DFT results

crystal	symmetry	functional	remark	calculated band gap [eV]	experiment
orthorhombic Sr2Si	Pnma	HSE06	-	0.79	-
Ca<sub>2</sub>LiAsO	Ima2, no. 46	HSE06	-	1.76	-
Ti<sub>2</sub>O<sub>5</sub>C<sub>2</sub>N<sub>2</sub>	P-1, no. 2	HSE06	-	3.20	-
Ag2BaSe2	P-3m1	HSE06	-	1.61	-
RbCsGe<sub>2</sub>Br<sub>6</sub>	R3, no. 146	HSE06	-	1.97	-
ReNbSi	P-62m, no. 189	PBEsol	-	0.00	ReNbSi (Ima2): band gap = 0 eV (a metal, no gap)
PbCdI4	C2/m	HSE06	-	2.79	-
Rh<sub>2</sub>CaAs<sub>2</sub>	I4/mmm, no. 139	PBEsol	-	0.00	-
TaOCl3	Immm	r2SCAN+rVV10	-	3.38	-
InAsTe<sub>2</sub>	R-3m, no. 166	HSE06	-	0.00	-
GaInTe<sub>2</sub>	R3m, no. 160	HSE06	-	0.61	-
SnLi<sub>2</sub>As<sub>2</sub>	I-42d, no. 122	r2SCAN	-	1.26	-
ScSCl	Pmmn, no. 59	r2SCAN+D4	-	2.39	-
Rh₃TmB₂	P6/mmm, no. 191	r2SCAN	4f levels left out	0.00	-
KMgBr2Cl	Cmcm	HSE06	-	5.46	-
K2Mo2O7	P-1	HSE06	-	4.87	-
CuCl	Fm-3m, no. 225	HSE06	-	2.39	CuCl (F-43m): band gap = 3.3 eV (approximate)
SnCd<sub>2</sub>K<sub>2</sub>P	P4/nmm, no. 129	r2SCAN	-	0.00	-
La2UO6	P-3m1	HSE06	-	3.09	-
Zn<sub>2</sub>Cu<sub>3</sub>Ca	Cmmm, no. 65	r2SCAN	-	0.00	-
beta-NaFeO2-type MgSiN<sub>2</sub>	-	evGW0	-	6.53	band gap = 5.6 eV (wurtzite-type superstructure, orthorhombic, powder, X-ray absorption and emission spectroscopy)
ThMgCu<sub>2</sub>Se<sub>4</sub>	Pm, no. 6	r2SCAN	-	1.36	-
α-anhydrous cadmium sulfate	-	HSE06	-	5.13	-
Ru<sub>2</sub>Mo<sub>2</sub>LaSi<sub>2</sub>	Cmmm, no. 65	r2SCAN	-	0.00	-